{"formula": "IGZO", "sg": "No. 160", "xc": "DFT-PBE", "remark": "doubtful", "⟨ε∞⟩": 4.668, "static refractive index n(0) averaged over directions": 2.161, "observed": "InGaZnO4 (phase not stated): electronic permittivity = 3.6"}
{"formula": "Al3As2Sb", "sg": "No. 44", "case": "(001) in-plane biaxial strain of -2%", "xc": "DFT-PBEsol", "remark": "doubtful", "⟨ε∞⟩": 10.51}
{"formula": "ordered Sc0.5In0.25Al0.25N", "sg": "No. 65", "xc": "DFT-PBE", "remark": "doubtful", "⟨ε∞⟩": 10.11, "static refractive index n(0) averaged over directions": 3.179}
{"formula": "zincblende magnesium telluride", "xc": "DFT (LDA)", "⟨ε∞⟩": 5.618, "static refractive index n(0) averaged over directions": 2.370, "refractive index difference ne − no": 0.000}
{"formula": "Na3SbS4", "sg": "I-43m", "xc": "DFT (LDA)", "⟨ε∞⟩": 5.241, "static refractive index n(0) averaged over directions": 2.289, "refractive index difference ne − no": 0.000}
{"formula": "BAlP2", "sg": "No. 156", "xc": "DFT-PBE", "remark": "doubtful", "⟨ε∞⟩": 9.801}
{"formula": "ordered Cd0.5Mg0.5O", "sg": "No. 156", "xc": "DFT-PBE", "remark": "doubtful", "⟨ε∞⟩": 4.584, "static refractive index n(0) averaged over directions": 2.141}
{"formula": "ordered Cd0.5Zn0.5S", "sg": "No. 156", "case": "(0001) in-plane biaxial strain of -4.5%", "xc": "DFT-PBE", "remark": "doubtful", "⟨ε∞⟩": 6.251, "static refractive index n(0) averaged over directions": 2.500}
{"formula": "lead metasilicate", "sg": "No. 221", "xc": "PBE+D3(BJ)", "⟨ε∞⟩": 5.864, "static refractive index n(0) averaged over directions": 2.422, "refractive index difference ne − no": 0.000, "observed": "PbSiO3 (alamosite, P2/c): size of the birefringence = 0.021 (single crystal, at 589 nm); PbSiO3 (monoclinic): refractive index = 1.961 (at 589 nm, anisotropic crystal)"}
{"formula": "GaBN2", "sg": "R3m", "xc": "DFT (LDA)", "⟨ε∞⟩": 5.390, "static refractive index n(0) averaged over directions": 2.322, "refractive index difference ne − no": 0.056}
{"formula": "YInN2", "sg": "No. 129", "case": "(001) in-plane biaxial strain of +0.75%", "xc": "DFT-PBE", "remark": "doubtful", "⟨ε∞⟩": 9.981}
{"formula": "HfSiC2", "sg": "No. 186", "case": "(0001) in-plane biaxial strain of +0.5%", "xc": "DFT-PBE", "remark": "doubtful", "⟨ε∞⟩": 11.59, "static refractive index n(0) averaged over directions": 3.404}
{"formula": "Ga2AsCl", "sg": "No. 31", "xc": "DFT-PBEsol", "remark": "doubtful", "⟨ε∞⟩": 9.969, "static refractive index n(0) averaged over directions": 3.157}
{"formula": "cubic barium chloride", "sg": "No. 225", "xc": "DFT (LDA)", "⟨ε∞⟩": 2.970}
{"formula": "MgO", "sg": "Fm-3m", "case": "+2% uniaxial strain along [111]", "xc": "DFT (LDA)", "⟨ε∞⟩": 3.231, "static refractive index n(0) averaged over directions": 1.798, "refractive index difference ne − no": 0.011, "observed": "unstrained MgO (Fm-3m): electronic permittivity = 2.95 (table mostly at 300 K), refractive index = 1.732 (powder, at 589 nm, grain immersion)"}
{"formula": "hexagonal zinc telluride", "sg": "No. 186", "xc": "DFT-PBEsol", "remark": "doubtful", "⟨ε∞⟩": 8.779, "observed": "ZnTe (F-43m): electronic permittivity = 7.4"}
{"formula": "HfO2", "sg": "Pca21", "xc": "DFT-PBEsol", "⟨ε∞⟩": 4.962, "observed": "HfO2 (phase not stated): electronic permittivity = 4 (refractive index squared)"}
{"formula": "rock-salt AgCl", "sg": "Fm-3m", "xc": "PBE+D3", "⟨ε∞⟩": 5.265, "static refractive index n(0) averaged over directions": 2.295, "refractive index difference ne − no": 0.000, "observed": "electronic permittivity = 4 (NaCl type, infrared reflectivity oscillator fit), refractive index = 2.071 (chlorargyrite, at 589 nm)"}
{"formula": "BN", "sg": "F-43m", "xc": "DFT-PBEsol", "⟨ε∞⟩": 4.637, "observed": "electronic permittivity = 4.5 (cubic, 300 K)"}
{"formula": "ordered Cs0.5Rb0.5Cl0.75Br0.25", "sg": "No. 99", "xc": "DFT-r2SCAN", "⟨ε∞⟩": 2.599}
{"formula": "rhombohedral caesium germanium chloride", "case": "under uniaxial strain of +1.5% in the [1-100] direction", "xc": "DFT-PBE", "remark": "doubtful", "⟨ε∞⟩": 3.648, "static refractive index n(0) averaged over directions": 1.910}
{"formula": "rhombohedral barium titanium oxide", "sg": "No. 160", "case": "+3% equibiaxial strain in (0001), other strain components zero", "xc": "DFT (LDA)", "⟨ε∞⟩": 5.220, "static refractive index n(0) averaged over directions": 2.285, "refractive index difference ne − no": -0.207, "observed": "unstrained BaTiO3 (P4mm): electronic permittivity = 5.4, refractive index = 2.39 (single crystal, wavelength not explicitly stated), size of the birefringence = 0.097 (single crystal, at 450 nm)"}
{"formula": "WSSe", "sg": "No. 6", "case": "-3.6% equibiaxial strain in (001), other strain components zero", "xc": "PBE+D3(BJ)", "remark": "doubtful", "⟨ε∞⟩": 12.89, "static refractive index n(0) averaged over directions": 3.590}
{"formula": "tetragonal zirconium oxysulfide", "sg": "No. 129", "case": "(001) in-plane biaxial strain of +1%", "xc": "DFT (LDA)", "remark": "doubtful", "⟨ε∞⟩": 10.49, "static refractive index n(0) averaged over directions": 3.239}